Simulation summary

formula; space group; case; method; result; experimental value
HfSn2S5Se; #8; uniaxial strain ∥ [001]: -3%; PET-MAD-S 1.6+D3(BJ) (machine-learned potential); volume 23.1 Å³ per atom; -
SrMg2InSn; #107; -; HISS+SOC; theoretical band gap 0.00 eV; -
SrMgCu2; R-3m; -; HSE06; "density of states within about 0.2 eV of the Fermi level 0.411 states/eV per atom; mean Fermi velocity 8.151 10⁵ m/s; shear modulus (Hill average) 16.67 GPa; Young's modulus (Hill average) 43.42 GPa; elastic constant C11 73.93 GPa; elastic constant C12 39.97 GPa"; -
Sc3Ir3Rh3Al2Ga; #44; -; MACE-MPA-0 (machine-learned potential); volume 15.2 Å³ per atom; -
MgY2F8; #12; -; HSE06; "lattice constant a 9.392 Å; lattice constant b 7.021 Å; lattice constant c 4.595 Å; density 4.095 g/cm³; mean distance to the nearest neighbour 2.045 Å; β of the conventional cell 108.6 °"; -
Pt2CdGa; #123; -; AM05; density of states within about 0.2 eV of the Fermi level 0.323 states/eV per atom; -
AuSb; #11; -; PBEsol; "density of states within about 0.2 eV of the Fermi level 0.422 states/eV per atom; mean Fermi velocity 10.59 10⁵ m/s; Drude plasma energy (mean over directions) 8.350 eV; resistivity times mean free path, ρλ (mean over directions) 8.531 10⁻¹⁶ Ω m²"; -
C2F6O3; P-1; at 4.5 GPa; HSE06+D3(BJ); volume 10.2 Å³ per atom; C2F6O3 (P-1) at ambient pressure: volume 12.73 Å³/atom (diffraction)
YNbN2; P63/mmc; -; PET-OMAD-S (machine-learned potential); "shear modulus (Hill average) 153.2 GPa; Young's modulus (Hill average) 375.2 GPa; elastic constant C11 407.7 GPa; elastic constant C12 145.8 GPa; elastic constant C13 114.0 GPa; elastic constant C33 478.0 GPa"; -
NaGeN; #186; -; revTPSS; volume 14.4 Å³ per atom; -
Pb5S3Se2; #71; -; r²SCAN; theoretical band gap 0.49 eV; -
tetragonal SrRuO3; #140; uniaxial strain ∥ [001]: -1%; r²SCAN; volume 12.1 Å³ per atom; unstrained SrRuO3 (Pnma): volume 12.08 Å³/atom (diffraction)